* fluorite-type PtSn2 (Fm-3m): WC volume 23 Å³ per atom; vs expt.: volume 22.25 Å³/atom (diffraction)